DFT results

hexagonal close-packed aluminum by GGA-PBE => Debye temperature ΘD from the average sound velocity 341.1 K [observed: Al (phase not stated): Debye temperature = 428 K (low temperature limit)]
AgScO2 in R-3m, on the lattice of KScO2 by LDA (remark: without LO-TO splitting) => top zone-centre optical mode 494 cm-1
Hg3S2Te in P3m1 by Stillinger-Weber (force field) (remark: without LO-TO splitting) => top zone-centre optical mode 338 cm-1
Mo2SeS3, sheet, +1.6% uniaxial strain along a shortest lattice vector, other dimensions held by GGA-PBEsol (remark: doubtful) => hole effective mass (harmonic mean over directions) 0.573 m_0
Pt3Se4Te2 in C2/m, at 0.5 GPa by GGA-PBE (remark: doubtful) => DOS within ~0.2 eV of EF 0.302 states/eV per atom
ordered Na0.25Li1.75O in P-43m by GW (G0W0 from PBE) => computed smallest direct gap 6.705 eV
LiV2P2O8 in P21 by PBE+U => magnetization M 0.4 μB/atom
Ga3N2As in I-4m2, -3% biaxial strain in the (100) plane by GGA-PBE => average volume per atom 15 Å³/atom
KNaBi2Hf4O12 in Pmm2 by GGA-PBEsol => average volume per atom 14 Å³/atom
Ru2PtNi in P4mm, -1.2% biaxial strain in the (001) plane by GGA-PBE => average volume per atom 13 Å³/atom
InAl2N3 in P63mc by r²SCAN => computed smallest direct gap 1.721 eV
hafnium disulfide, atomically thin sheet, +1% uniaxial strain along a shortest lattice vector by GGA-PBE => conduction band minimum below the vacuum level 5.1 eV
HfPt3Se8, atomically thin sheet by optB86b-vdW => conduction band minimum below the vacuum level 4.7 eV
YAl3 in Pm-3m, on the lattice of YPt3 by GGA-PBEsol => nearest-neighbor distance averaged over all atoms 2.872 Å, average Al-site bond length (12 nearest neighbors) 2.872 Å
KYS2 in R-3m by HSE06@PBE => computed energy gap 3.5 eV [observed: KYS2 (R-3m): band gap = 4.01 eV (doped, band edge in photoluminescence excitation)]
iron(II) titanate in R3c by GGA-PBEsol => average volume per atom 10 Å³/atom [observed: FeTiO3 (R-3): volume = 10.53 Å³/atom (diffraction)]
cubic strontium titanate by GW (G0W0 from PBEsol) => computed smallest direct gap 3.717 eV [observed: smallest direct gap = 3.74 eV (photoelectrolysis quantum efficiency)]
LiBiBr4 in C2/m by PBE+D3(BJ) (remark: doubtful) => hole effective mass (harmonic mean over directions) 1.143 m_0
Li2TaSbO6 in P4/m by GGA-PBE => shear modulus (VRH average) 98.75 GPa, polycrystalline Young's modulus (Hill) 243.4 GPa, elastic modulus C11 245.0 GPa, elastic modulus C12 120.5 GPa, elastic modulus C13 51.39 GPa
GaAl5P3As3 in P3m1, +2% biaxial strain in the (0001) plane, other dimensions held by GGA-PBEsol => computed smallest direct gap 1.248 eV
NbW2Mo in C2/m, C2/m order with 67% unlike pairs by GGA-PBEsol => DOS within ~0.4 eV of EF 0.445 states/eV per atom, total-energy difference E − E(ordered P2/m) -1.032 meV/atom
KMnF3 in Pm-3m, on the lattice of KCuF3 by LDA => magnetization M 1.0 μB/atom
hexagonal GdH3O3, +0.5% biaxial strain in the (0001) plane by MACE-MPA-0 (machine-learned potential) => strain energy Es 0.106 meV/atom, ⟨σ∥⟩ (tension positive) 0.396 GPa
NbSi4CGe4 in R3m by MACE-MPA-0 (machine-learned potential) => enthalpy of formation 0.3 eV/atom
cubic gallium antimonide, -1.6% uniaxial strain along [001] by PET-OMAD-S+D3(BJ) (machine-learned potential) => wavenumber of the lowest-lying optical phonon at the Brillouin zone centre (negative if imaginary) 225.1 cm-1
ordered Ge0.125Si0.875 in Pmm2, at 3 GPa by GFN1-xTB (tight binding) => average volume per atom 22 Å³/atom
orthorhombic potassium niobate, started as Pm by MACE-MPA-0+D3(BJ) (machine-learned potential) => relative energy E_rel (reference: P4mm structure) -1.18 meV/atom
GaAl3PAs3 in Cm, -0.8% uniaxial strain along [010] by WC => average volume per atom 22 Å³/atom
33R-SiC in R3m, +0.8% uniaxial strain along [0001] by Tersoff (force field) => average volume per atom 10 Å³/atom [observed: unstrained SiC (P3m1): volume = 10.35 Å³/atom (diffraction)]
SrPbHf2O6 in P42/mcm by MACE-MPA-0 (machine-learned potential) => average volume per atom 14 Å³/atom
VSeTe in P-6m2, -3.6% biaxial strain in the (0001) plane, other dimensions held by rev-vdW-DF2 => DOS within ~0.2 eV of EF 0.768 states/eV per atom, spin polarization near the Fermi level -20.28 %, largest local magnetic moment (spin contribution) 0.736 Bohr magnetons, strain energy Es 24.22 meV/atom, ⟨σ∥⟩ (tension positive) -4.952 GPa
AlB2Sb3 in Cmcm by LDA (remark: doubtful) => DOS within ~0.4 eV of EF 0.270 states/eV per atom